Crystal & Space group & Case & Theory & Remark & Result & observed \\
\hline
Au2CuSn3 & P6322 & (11-20) surface, 7.4 Å film & HSE06 & - & theoretical E$_{gap}$ 0.00 eV & - \\
MgZn$_{5}$SeTe$_{5}$ & #1 & Zn-site Hg (site 1 of 5), 1 of 10 replaced & r2SCAN & - & energy of substitution 0.89 eV & - \\
CaNiSi$_{3}$ & #107 & (100) surface, film thickness 6.1 Å & PBEsol & - & theoretical E$_{gap}$ 0.00 eV & - \\
ScIrGa$_{2}$ & #11 & - & PET-OMAD-S (machine-learned potential) & - & VRH shear modulus G 37.03 GPa; isotropic Young's modulus in the Voigt–Reuss–Hill (VRH) scheme 100.7 GPa; Poisson's ratio ν$_{H}$ in the Hill approximation 0.360; speed of sound (longitudinal, polycrystalline) 4.214 km/s; transverse acoustic velocity v$_{T}$ in polycrystalline form 1.969 km/s; Debye temperature from elastic constants 259.9 K & - \\
Y$_{3}$Zn$_{2}$Ga & #164 & (11$\bar{2}$0) surface, film thickness 10.0 Å & SOGGA & - & DOS within ~0.2 eV of E$_{F}$ 1.057 states/eV per atom & - \\
NbW$_{2}$Mo$_{5}$ & #139 & neutral Mo-on-Nb antisite defect, 32-site supercell, all Δμ = 0 relative to the elemental phases & r2SCAN & - & energy of formation 0.45 eV & - \\
Cu2Ge3O8 & C2/m & (100) surface, 14.4 Å film & HSE06 & not the ground state & maximum local spin moment 0.786 μB & - \\
Ta2Te3 & - & sheet & TM & - & work function φ 4.30 eV & - \\
FeRhCoGa & #216 & - & PBEsol & - & lattice parameter along the a axis 5.818 Å & - \\
Ca$_{5}$SbP$_{2}$ & #140 & neutral Sb-on-Ca antisite defect (3-fold site), 32-site supercell, all Δμ = 0 relative to the elemental phases & r2SCAN & - & energy of formation 1.89 eV & - \\
Sc$_{4}$H$_{11}$F & #8 & neutral O at an interstitial site, supercell size: 32 atoms & r2SCANh & - & theoretical largest E$_{g}$ near the Fermi energy 1.138 eV; theoretical energy of the lowest unoccupied state relative to the highest occupied state 1.138 eV & - \\
Cs$_{2}$AgCoI$_{6}$ & #164 & - & HSE06 & - & volumetric mass density 4.683 g/cm3; average nearest-neighbor distance 2.954 Å; lattice parameter along the a axis 8.145 Å; lattice parameter c 7.369 Å; mean nearest-neighbor distance d$_{NN}$(I) 2.646 Å & - \\
Cs$_{3}$Ag$_{2}$Cl$_{3}$Br$_{2}$ & #139 & (100) surface, film thickness 7.7 Å & BEEF-vdW & doubtful: it includes the strain energy of another functional's geometry & surface energy per unit area 0.17 J m-2 & - \\
Ag$_{2}$PdCd & #123 & - & RPA@r2SCAN & doubtful: the cell and its end members may not have kept one structure & Ag$_{3}$Cd–Pd$_{3}$Cd mixing energy (Pm$\bar{3}$m endmembers as reference) -77.44 meV atom⁻¹ & - \\
AgBrCl & - & neutral Br vacancy in a sheet, supercell size: 36 atoms & r2SCAN+SOC & - & work function φ 6.78 eV & - \\
VCr$_{5}$ & #65 & (010) surface, film thickness 18.0 Å & r2SCAN+rVV10 & - & work function φ 4.97 eV & - \\
RhCoPt$_{2}$ & #166 & - & PBEsol & - & DOS within ~0.2 eV of E$_{F}$ 1.406 states/eV per atom; Fermi velocity averaged over the Fermi surface 3.402 10⁵ m/s; near-E$_{F}$ spin polarization -7.74 %; VRH shear modulus G 120.5 GPa; isotropic Young's modulus in the Voigt–Reuss–Hill (VRH) scheme 314.6 GPa; elastic stiffness coefficient c$_{11}$ 461.9 GPa & - \\
BaSr$_{2}$Cu & #166 & (11$\bar{2}$0) surface, film thickness 4.3 Å & SevenNet-l3i5 (machine-learned potential) & - & surface energy per unit area 0.24 J m-2 & - \\
Zr$_{2}$SSe$_{3}$ & - & Se-site As (site 3 of 3) in a sheet, 1 of 18 replaced & PBEsol & doubtful & work function φ 5.84 eV & - \\
Li2CaAg2P2 & R-3m & (11-20) surface, 10.6 Å film & r2SCAN & - & average nearest-neighbor distance 2.561 Å; vertical distance between the film's topmost and bottommost nuclei 8.852 Å; min. internuclear distance 2.445 Å & - \\
FeSnPb & #46 & - & r2SCAN & - & net magnetic moment μ 0.90 Bohr magnetons per atom & - \\
rhombohedral LaCoO$_{3}$ & - & - & r2SCAN & - & formation energy per atom -2.60 eV atom⁻¹ & formation enthalpy -1232 kJ/mol (powder, 298.15 K, acid solution calorimetry) \\
Li2Ta3N5 & C2/m & (001) surface, 9.6 Å film & r2SCAN+D3(BJ) & - & work function φ 3.03 eV & - \\
BaPdCuSb$_{2}$ & #129 & (100) surface, film thickness 9.3 Å & TM & - & DOS within ~0.2 eV of E$_{F}$ 0.433 states/eV per atom & - \\
Ti4MnSe8 & R-3m & Sn substituting for Ti (site 2 of 2), 1 in 16 & HSE06 & - & maximum local spin moment 4.577 μB & - \\
Zr5Fe4Rh & P4/mmm & (101) surface, 12.4 Å film & r2SCAN & - & DOS within ~0.2 eV of E$_{F}$ 0.727 states/eV per atom; near-E$_{F}$ spin polarization -12.70 %; maximum local spin moment 2.631 μB & - \\
Zr$_{3}$Si$_{5}$C$_{8}$ & #156 & C-site Ge (site 5 of 8), 1 of 24 replaced & HSE06 & - & theoretical largest E$_{g}$ near the Fermi energy 1.088 eV; theoretical energy of the lowest unoccupied state relative to the highest occupied state 1.088 eV & - \\
Y$_{2}$TeS & #160 & Te-site I, 1 of 13 replaced & HSE06 & doubtful: the average over energy may be far from the value at the Fermi level itself, and can even change the other way & DOS within ~0.4 eV of E$_{F}$ 0.316 states/eV per atom & - \\
eta-Mn$_{3}$N$_{2}$ & #139 & (110) surface, film thickness 7.9 Å & r2SCAN & not the ground state & surface energy per unit area 1.01 J m-2 & - \\
RbCrSe$_{2}$ & #160 & - & PBEsol+DMFT & - & maximum dynamically screened moment of a d shell in the paramagnetic state 3.275 μB; largest unscreened (instantaneous) d-shell local moment 3.465 μB & - \\
NbVAl$_{2}$ & #123 & - & mBEEF & - & DOS within ~0.4 eV of E$_{F}$ 0.630 states/eV per atom & - \\
Fe$_{4}$Pd$_{4}$Ni$_{5}$ & #87 & (100) surface, film thickness 14.0 Å & r2SCAN & - & DOS within ~0.2 eV of E$_{F}$ 0.667 states/eV per atom; near-E$_{F}$ spin polarization -62.10 %; maximum local spin moment 3.334 μB & - \\